Simulation summary

PET-OMat-S (machine-learned potential) run on Gd2Sn2O7 (space group Fd-3m) finished: V/N = 13.5 Å³/atom
GGA-PBE run on CrSb₂W (space group P6̄m2, #187), with the lattice vectors of WMoSb₂ finished: density of states N(E) averaged over approximately E_F ± 0.2 eV = 0.803 states/eV per atom, average electron speed at the Fermi level = 2.350 10⁵ m/s, spin polarization P close to the Fermi level = -4.62 %, largest local magnetic moment (spin contribution) = 2.942 Bohr magnetons
MS2 run on NiAs-type NbS (space group P63/mmc), +3% biaxial strain in the (0001) plane finished: V/N = 16.0 Å³/atom; vs experiment: unstrained NbS (P63/mmc): volume 15.42 Å³/atom (diffraction)
AM05 run on CsLuO₆Ti₂ (space group Amm2, #38), P = 3 GPa finished: harmonic average of the effective mass of holes over crystal directions = 1.443 m_e
GGA-PBEsol run on TiO2(B) (space group C2/m), +2.4% biaxial strain in the (010) plane (remark: doubtful) finished: harmonic average of the effective mass of holes over crystal directions = 2.829 m_e; vs experiment: unstrained TiO2 (anatase, I41/amd): hole mass 0.8 m_e
GGA-PBE run on Pt3NiGe2Si2 (space group Pm), -2.4% biaxial strain in the (001) plane finished: V/N = 15.0 Å³/atom
GGA-PBEsol run on GeMg₂O₆Sn (space group R3, #146), P = 2 GPa finished: volume change = -1.229 %
GGA-PBEsol run on NiPV (space group F4̄3m, #216), strained +2.4% in shear between [001] and [110] finished: magnetic moment = 0.58 Bohr magnetons per atom
PBE+D3(BJ) run on aluminium chloride (space group C2/m, #12), -0.5% uniaxial deformation along [010] finished: V/N = 22.3 Å³/atom; vs experiment: unstrained AlCl3 (C2/m): volume 22.09 Å³/atom (diffraction)
GGA-PBEsol run on C₂SiZr (space group P3m1, #156) finished: V/N = 13.2 Å³/atom
HSE06@PBE run on ordered Ga₀.₂Al₀.₈Sb (space group Imm2, #44), (100)-plane biaxial strain: +0.75% (remark: doubtful: the k-mesh, or the interpolation on it, may be too coarse) finished: calculated E_g = 1.54 eV; vs experiment: Ga0.2Al0.8Sb (alloy, F-43m): band gap 1.49 eV (300 K, cast ingot, p-type 8.6e17 to 2.8e18 cm-3, optical)
GGA-PBEsol run on CdGd₂O₄ (space group I4/mmm, #139), P = 4 GPa finished: cell length a = 4.100 angstrom, cell length c = 11.29 angstrom, theoretical density = 8.594 g/cm3, mean nearest-neighbor separation = 2.207 angstrom, mean distance d_avg of the 4 nearest atoms from the Gd site = 2.324 angstrom
HSEsol run on InAlO3 (space group Pm-3m) finished: calculated E_g = 0.00 eV
WC run on SSeTi, 2D sheet, uniaxial strain of +3% in the sheet plane, transverse to the shortest primitive vector finished: calculated E_g = 0.00 eV
GGA-PBE run on Co₂RhRu (space group C2/m, #12) finished: V/N = 12.5 Å³/atom
r²SCAN run on Ag₂CuSn (space group P3m1, #156) (remark: doubtful) finished: density of states N(E) averaged over approximately E_F ± 0.4 eV = 0.346 states/eV per atom
PBE+U run on AgMnF5 (space group Immm) finished: largest local magnetic moment (spin contribution) = 3.540 Bohr magnetons
GGA-PBEsol run on PZT 50/50 (space group P4mm, #99) finished: V/N = 13.5 Å³/atom
GGA-PBEsol run on Sb4Se5S, sheet, +1.6% uniaxial strain in its plane, at right angles to a shortest lattice vector, other dimensions held finished: harmonic average of the effective mass of holes over crystal directions = 0.737 m_e, strain energy = 0.508 meV/atom, 2D uniaxial stress σ (positive in tension) = 0.409 N/m
GGA-PBEsol run on N₂NbTi (space group I4₁/amd, #141) finished: density of states N(E) averaged over approximately E_F ± 0.2 eV = 0.448 states/eV per atom, total-energy difference E − E_C2/m = 0.32 meV/atom
r2SCAN+D3(BJ) run on HgSr (space group Pm3̄m, #221) finished: density of states N(E) averaged over approximately E_F ± 0.2 eV = 0.611 states/eV per atom, average electron speed at the Fermi level = 6.864 10⁵ m/s
RPBE run on CGe₂Si₂Sn (space group P3m1, #156), P = 10 GPa finished: density of states N(E) averaged over approximately E_F ± 0.4 eV = 0.142 states/eV per atom
r²SCAN run on HfO₆Pb₂Ti (space group R3m, #160) finished: electron effective mass m* = 1.41 m_e
GGA-PBE run on 2H-copper gallium oxide, (0001)-plane biaxial strain: -0.5% finished: strain along the (0001) plane normal = 0.205 %
PET-OMat-S (machine-learned potential) run on SeSnTe₂Zn₂ (space group P3̄m1, #164) finished: V/N = 25.0 Å³/atom
LDA run on MoPt2-type Pt₂V (space group Immm, #71), (100)-plane biaxial strain: +2.4% finished: density of states N(E) averaged over approximately E_F ± 0.2 eV = 0.661 states/eV per atom, average electron speed at the Fermi level = 4.918 10⁵ m/s, strain energy = 27.09 meV/atom, average in-plane stress (tensile positive) = 13.30 GPa
HSE run on MnTe₂Zn (space group R3m, #160) (remark: not the ground state) finished: magnetic moment = 1.25 Bohr magnetons per atom
PBE+U run on BaF₁₆Ni₄Sr₃ (space group Cm, #8) finished: magnetic moment = 0.00 Bohr magnetons per atom
r²SCAN run on Fe2PtNi9 (space group P4/mmm) finished: density of states N(E) averaged over approximately E_F ± 0.4 eV = 0.821 states/eV per atom, spin polarization P close to the Fermi level = -61.78 %, largest local magnetic moment (spin contribution) = 3.107 Bohr magnetons
PET-OMat-S (machine-learned potential) run on dinickel boride (space group I4/mcm, #140) finished: V/N = 8.7 Å³/atom; vs experiment: volume 8.82 Å³/atom (diffraction)
GGA-PBEsol run on HfZr3Se8 (space group P-43m) finished: calculated direct band gap = 0.422 eV
rev-vdW-DF2 run on Bi₄GeTe₇ (space group P3̄m1, #164), (0001)-plane biaxial strain: +1% finished: harmonic average of the effective mass of holes over crystal directions = 0.082 m_e, strain energy = 1.246 meV/atom, average in-plane stress (tensile positive) = 0.619 GPa